First-principles data

Zr4N3 (space group C2/m, No. 12) by DFT (r2SCAN) → electronic DOS in a window of about ±0.2 eV centered on the Fermi energy 0.359 states/eV per atom, Hill-averaged shear modulus G_H 112.2 GPa, E_VRH 285.8 GPa, isotropic Poisson ratio (VRH) 0.273, longitudinal sound speed in the polycrystalline material 7.185 km s⁻¹, speed of sound (shear waves, polycrystal) 4.014 km s⁻¹
CoRhMnGe (space group F-43m, No. 216) by DFT (r2SCAN) → speed of sound (shear waves, polycrystal) 2.930 km s⁻¹, θ_D from elastic constants 417.7 K
Ru2TaMg (space group P4/mmm, No. 123) by DFT (r2SCAN) → formation energy -0.40 eV atom⁻¹
Hf3Al2YC5N (space group P1, No. 1) by PET-OMAD-S (machine-learned potential) → Hill-averaged shear modulus G_H 92.66 GPa, E_VRH 232.8 GPa, isotropic Poisson ratio (VRH) 0.256, longitudinal sound speed in the polycrystalline material 5.729 km s⁻¹, speed of sound (shear waves, polycrystal) 3.280 km s⁻¹, θ_D from elastic constants 472.8 K
B-Ta2O5 by evGW0@r2SCAN → calculated min. direct gap 5.183 eV; vs experimental value: Ta2O5 (Amm2): band gap 4.0 eV (powder, diffuse reflectance)
ilmenite-type TiZnO3, +1% biaxial strain in the (0001) plane by HSEsol → calculated min. direct gap 4.768 eV; vs experimental value: unstrained TiZnO3 (R-3): band gap 3.1 eV
Ca2GeS4 (space group P2_1/m, No. 11), on the lattice of Sr2GeS4 by DFT-PBEsol → calculated bandgap 1.91 eV
C18H10Cl2O2S2 (space group P-1, No. 2), at 2 GPa by rVV10 → mean atomic volume 10.0 Å^3/atom; vs experimental value: C18H10Cl2O2S2 (P-1) at ambient pressure: volume 11.20 Å³/atom (130 K, diffraction)
Co2Pt5Ni3 (space group C2/m), -0.8% biaxial strain in the (001) plane by r2SCAN-L → net magnetization 0.80 Bohr magnetons per atom
In4Ga3P5Bi2 (space group R3m, No. 160) by PET-OMat-S (machine-learned potential) → mean atomic volume 22.2 Å^3/atom
Cu5Zn2Ga (space group I4/mmm), +3.6% uniaxial strain along [110] by vdW-DF → electronic DOS in a window of about ±0.2 eV centered on the Fermi energy 0.263 states/eV per atom
PtZr6Se2 (space group P-62m, No. 189) by SevenNet-l3i5 (machine-learned potential) → Hill-averaged shear modulus G_H 37.74 GPa, E_VRH 102.6 GPa, elastic stiffness constant C11 166.5 GPa, elastic stiffness constant C12 98.88 GPa, elastic stiffness constant C13 104.4 GPa, elastic stiffness constant C33 148.6 GPa